formula & symmetry & case & theory & remark & result & measured \\
\hline
Pt$_2$CuAl & I4/mmm & - & HSE06 & - & near-Fermi-level density of states (DOS, window half-width ≈ 0.2 eV) 0.185 states/eV per atom; average v$_F$ 12.25 10⁵ m/s & - \\
InMnVH$_6$ & P312 & - & LDA & doubtful & formation energy -0.01 eV atom⁻¹ & - \\
Mg$_2$NiGa$_3$ & Pmm2 & - & r²SCAN & - & calculated VBM–CBM gap 0.00 eV & - \\
Zn$_2$HfTiO$_6$ & R3 & - & PBEsol & - & calculated VBM–CBM gap 3.07 eV & - \\
YScO$_4$ & Cm & - & MACE-MPA-0 (machine-learned potential) & - & lowest ω$_{opt}$(Γ) (< 0 if imaginary) 146.1 1/cm & - \\
ordered Sr$_{0.5}$Ca$_{0.5}$I$_2$ & P2/m & (100) in-plane biaxial strain of -2% & rVV10 & - & E$_{strain}$ 3.315 meV per atom; mean in-plane stress (negative in compression) -0.643 GPa & - \\
CsYIn$_2$Br$_6$ & R3 & - & PBEsol & - & harmonic mean of the directional hole effective masses 0.845 m_0; G$_{Hill}$ 1.95 GPa; E$_{VRH}$ 5.58 GPa; elastic tensor component C$_{11}$ 17.64 GPa; elastic tensor component C$_{12}$ 15.93 GPa; elastic tensor component C$_{13}$ 10.39 GPa & - \\
InVO$_4$ & Cmcm & - & r²SCAN+rVV10 & - & mean atomic volume 13.3 Å3/atom & volume = 13.53 Å³/atom (diffraction) \\
CaRh$_2$B$_2$ & Fddd & - & OFR2 & - & calculated VBM–CBM gap 0.00 eV & - \\
chalcopyrite MgGeP$_2$ & - & (100) in-plane biaxial strain of +2% & LDA & - & mean atomic volume 21.9 Å3/atom & - \\
LaInCN2O2 & P3m1 & - & LDA & - & formation energy -1.52 eV atom⁻¹ & - \\
KAlPH & P6$_3$mc & - & PBEsol & - & mean atomic volume 19.9 Å3/atom & - \\
V$_3$C$_2$ & R-3c & - & r²SCAN+SOC & - & formation energy -0.61 eV atom⁻¹ & - \\
Ti4Ga3 & P6/mmm & - & r²SCAN & - & phonon contribution to the basal-plane electrical resistivity at 300 K 24.51 uOhm cm; c-axis electron-phonon resistivity at 300 K 10.54 uOhm cm; electron-phonon interaction constant lambda 0.200; conduction-electron mean free path at 300 K 11.40 nm & - \\
Li2Sn2BrCl5 & P1 & - & MACE-MPA-0 (machine-learned potential) & - & lowest ω$_{opt}$(Γ) (< 0 if imaginary) 35.41 1/cm & - \\
In2BiSbS2 & Cm & -2% uniaxial strain along [010] & SevenNet-0+D3(BJ) (machine-learned potential) & - & mean atomic volume 27.2 Å3/atom & - \\